When Au$_2$Hf in I4/mmm is calculated with PET-OMAD-S (machine-learned potential), the formation energy is -0.6 eV atom⁻¹.

In experiments on unstrained Cu2S4SnZn (I-4), the volume is 20.02 Å³/atom (293 K, diffraction). We ran MACE-MPA-0+D3(BJ) (machine-learned potential) on stannite-type Cu$_2$S$_4$SnZn (+1.5% uniaxial strain along [110]) and found that its volume per atom is 20 Å^3/atom.

When Rb$_3$SbTe$_4$ in I$\bar{4}$3m is calculated with DFT-r2SCAN, the volume per atom is 43 Å^3/atom.

We ran DFT-PBEsol on Ag$_5$Co$_2$Ru$_3$ in R$\bar{3}$m and found that its density of states within about 0.2 eV of the Fermi energy is 1.394 states/eV per atom, its spin polarization P close to the Fermi level is -6.75 % and its largest atomic spin magnetic moment is 1.820 Bohr magnetons.

When KCuBi2O2Se2 in P-4m2 is calculated with sX-LDA, the computed min. direct gap is 1.593 eV.

We ran DFT-HSE06 on V3WC4 in P4/mmm (remark: doubtful) and found that its Hill-averaged shear modulus G$_H$ is 250.2 GPa, its VRH-averaged elastic modulus E is 609.0 GPa, its stiffness matrix element C33 is 736.8 GPa, its Poisson's ratio from the Hill-averaged bulk and shear moduli is 0.217, its aggregate compressional wave velocity V$_P$ is 8.904 km s⁻¹ and its transverse wave speed c$_T$ in a polycrystalline solid is 5.351 km s⁻¹.

When Cu$_2$Rh$_5$ in Immm is calculated with HSEsol, the computed E$_g$ is 0.0 eV.

When Cl$_5$Hg$_2$K in Immm is calculated with DFT-HSE06 (remark: doubtful: it includes the strain energy of another functional's geometry), the formation energy is -0.9 eV atom⁻¹.

We ran DFT-PBEsol on AgAu$_2$CuSn$_2$ in Immm (+2% uniaxial strain along [100]) and found that its density of states within about 0.2 eV of the Fermi energy is 0.328 states/eV per atom, its ΔE vs. the undeformed cell is 1.375 meV per atom and its applied uniaxial stress (σ > 0 for tension) is 1.249 GPa.

We ran LMBJ on As$_4$CaMg$_5$ in P$\bar{3}$m1 (+1% biaxial strain in the (0001) plane) and found that its computed min. direct gap is 1.858 eV.

We ran r2SCAN+SOC on Cd3S2Se in R3m and found that its formation energy is -0.8 eV atom⁻¹.

We ran rev-vdW-DF2 on VSSe in Cm (no spin) and found that its volume per atom is 18 Å^3/atom.